{"formula": "ordered GaAlSi₀.₅Ge₀.₅O₅", "sg": "P1, no. 1", "xc": "HSEsol", "theoretical energy gap [eV]": 5.0}
{"formula": "Mg2PCl", "sg": "P-6m2", "case": "(11-20) surface, 13.4 Å film", "xc": "HSE06@PBE", "theoretical energy gap [eV]": 2.3}
{"formula": "ZnSn₃O₄", "case": "two-dimensional crystal", "xc": "PBE+D3", "theoretical energy gap [eV]": 2.6}
{"formula": "zirconium(IV) oxide (ZrO₂)", "sg": "P4₂/nmc, no. 137", "xc": "revPBE", "theoretical energy gap [eV]": 4.1, "lab value": "band gap 5.8 eV (tetragonal)"}
{"formula": "ordered Ga₀.₄In₀.₂Al₀.₄N", "sg": "Cm, no. 8", "xc": "PBE0@PBE", "theoretical energy gap [eV]": 3.4}
{"formula": "Ru2CuAl6", "sg": "C2/m", "case": "(100) surface, 12.5 Å film", "xc": "PBEsol", "theoretical energy gap [eV]": 0.0}
{"formula": "LuAgSe2", "sg": "P212121", "case": "(001) surface, 6.7 Å film", "xc": "HSE06@PBE", "theoretical energy gap [eV]": 3.4}
{"formula": "sodium bismuth disulfide (NaBiS₂)", "sg": "R-3m, no. 166", "case": "(11-20) slab, 8.1 Å film", "xc": "revPBE", "theoretical energy gap [eV]": 2.0, "lab value": "NaBiS2 (alloy, Fm-3m): band gap 1.4 eV (nanostructure, optical absorption)"}
{"formula": "ordered Cd₀.₅Zn₀.₅Se₀.₅Te₀.₅ (11-20)", "sg": "R3m, no. 160", "case": "8.6 Å film", "xc": "HSE06@PBE", "theoretical energy gap [eV]": 2.2}
{"formula": "Al₆As₂PSb₃", "sg": "P31m, no. 157", "xc": "PW91", "theoretical energy gap [eV]": 0.3}
{"formula": "hexagonal lithium zinc antimonide (10-10)", "case": "15.5 Å film", "xc": "HSE06@PBE", "theoretical energy gap [eV]": 0.8}
{"formula": "B20 RuGe (001)", "case": "9.7 Å film", "xc": "LAK", "theoretical energy gap [eV]": 0.0, "lab value": "bulk RuGe (B20 cubic, P213): band gap 0.15 eV (ceramic, electrical resistivity)"}